Computed values

NiPdPt₂Si₄ in Pm, no. 6 / DFT-PBE (remark: doubtful: it includes the strain energy of another functional's geometry) / formation energy from the elements: -0.58 eV per atom
Al₂CdTe₄ in Fd3̄m, no. 227 / DFT-PBE / lowest optical-branch frequency at the BZ center (negative for an imaginary mode): 55.57 cm^-1 / birefringence (ne − no): 0.000
Ga₃ScO₆ in Cm, no. 8, under biaxial strain of +3% in the (001) plane, other dimensions fixed / DFT-PBEsol (remark: doubtful) / mh* (harmonic average over directions): 3.113 m_e
W3GeSi5 in Cm, +1.5% uniaxial strain along [010] / DFT-PBEsol / mean atomic volume: 13.8 Å3/atom
NiPd in Pmmn, no. 59, ↑↓↑↓ spin stacking of (110) planes / revPBE / highest spin moment of any atom: 0.594 Bohr magnetons
rutile VO₂ in P4₂/mnm, no. 136 / PET-OMAD-S (machine-learned potential) / mean atomic volume: 9.5 Å3/atom; vs lab value: volume 9.77 Å³/atom (diffraction)
MgCdTe₂ in P6̄m2, no. 187 / rev-vdW-DF2 / mean atomic volume: 35.8 Å3/atom
Al2AsSb in P3m1 / DFT-PBE / electron effective mass m*: 0.10 m_e
orthorhombic As / optB88-vdW (remark: doubtful: it relaxed to a cell whose proportions differ from the given one's by over 8%) / mean atomic volume: 25.2 Å3/atom; vs lab value: volume 22.13 Å³/atom (diffraction)
SnCdO₂ in P4mm, no. 99, same cell size and shape as PbSnO₂ / HSE06@PBE (remark: doubtful: the step to a band edge, which was taken from another method's bands, may not hold here) / calculated band gap: 1.13 eV
NbZrO₄ in P4̄m2, no. 115 / TPSS / density of states within about 0.2 eV of the Fermi energy: 0.648 states/eV per atom
CoFe in Pm-3m / DFT-PBE / magnetization M: 2.28 Bohr magnetons per atom; vs lab value: saturation moment per atom 2.5 μB (ordered CsCl type, 298 K, atomically ordered, approximate value)
Hf₂ZrS₄Se₂ in P3m1, no. 156 / PET-OMat-S+D3(BJ) (machine-learned potential) / bulk modulus: 41 GPa
In4Ga4SSe7 in P3m1, +1.5% biaxial strain in the (0001) plane / HSE06@PBE / calculated lowest direct band-gap energy E_dir: 0.893 eV
NbTaLi₂O₆ in R3, no. 146, at 6 GPa / DFT-r2SCAN (remark: doubtful: the result may have an error that comes from the set-up or the analysis) / electron effective mass m*: 1.44 m_e
BaPbTiSnO6 in F-43m / DFT-PBEsol / calculated band gap: 2.69 eV